According to SevenNet-0+D3(BJ) (machine-learned potential), Ga4BAs2Sb3 (No. 44) has an energy of formation of 0.0 eV/atom.

At the r2SCAN meta-GGA level, La2P (No. 139) (biaxial ε∥ = -0.75%, (001) plane) shows a density of states within about 0.2 eV of the Fermi level of 1.175 states/eV per atom, an energy relative to the unstrained cell of 1.276 meV/atom and a mean in-plane stress, positive in tension of -0.939 GPa.

At the OFR2 level, discandium carbide (No. 164) (biaxial ε∥ = -0.75%, (0001) plane) shows a volume of 18 Å³/atom.

At the r2SCAN meta-GGA level, K2PdF3Cl (Amm2) shows a lowest optical phonon at the zone centre (negative if imaginary) of 78.41 cm⁻¹.

According to AM05, CaCo2AsP (I4mm) (remark: doubtful: it includes the strain energy of another functional's geometry) has an energy of formation of -0.8 eV/atom.

At the GW (G0W0@PBE) level, potassium antimony hexafluoride (No. 225) shows a theoretical smallest direct gap of 10.46 eV.

According to r2SCAN meta-GGA, Ba4AgAuO6 (No. 63) has a hole mass (harmonic mean over directions) of 0.866 m_e.

As measured, Bi3Se4 (R-3m) has a volume of 29.67 Å³/atom (diffraction). According to GFN1-xTB (tight binding), Bi3Se4 (No. 166) (remark: doubtful: it relaxed to a cell whose proportions differ from the given one's by over 8%) has a volume of 26 Å³/atom.